Within GGA-PBE, MnCoOS in Cm (+2% uniaxial strain along [010]) is found to have an average volume per atom of 13.8 Å3/atom.
Within GGA-PBEsol, Ga₂MoSc in Pmm2 (-1% isotropic strain within the (001) plane) is found to have an average volume per atom of 16.6 Å3/atom.
Li₂Mn₃NiO₈ in R3m was studied in GGA-PBEsol, where its average volume per atom equals 9.5 Å3/atom.
Within PET-OMat-S (machine-learned potential), CoFe₈Mn₃ in R32 (uniaxial strain ε = -1.5% along [11̄00]) is found to have an average volume per atom of 10.2 Å3/atom.
Within PET-OMAD-S (machine-learned potential), LuZr in Cm is found to have an average volume per atom of 24.4 Å3/atom.
Si₂Sn in C2/m was studied in PET-OMat-S (machine-learned potential), where its average volume per atom equals 24.9 Å3/atom.
SSeSn in Cm (+2.4% isotropic strain within the (100) plane) was studied in PBE+D3(BJ), where its average volume per atom equals 24.7 Å3/atom.
Within MACE-MPA-0 (machine-learned potential), Sr2MnCoO6 in P4/mmm (-2.4% biaxial strain in the (100) plane) is found to have an average volume per atom of 11.4 Å3/atom.
Within MACE-MPA-0 (machine-learned potential), Ta3W3C4 in P3m1 is found to have an average volume per atom of 12.3 Å3/atom.
C₂GeSn₃ in Cmc2₁ was studied in PET-MAD-S 1.6 (machine-learned potential), where its average volume per atom equals 19.5 Å3/atom.
Br₄CuSb in P2/m was studied in GGA-PBE, where its average volume per atom equals 31.2 Å3/atom.
Within GGA-PBE, φ-AgIn2 in I4/mcm is found to have an average volume per atom of 23.4 Å3/atom. In experiments on it, the volume is 22.17 Å³/atom (diffraction).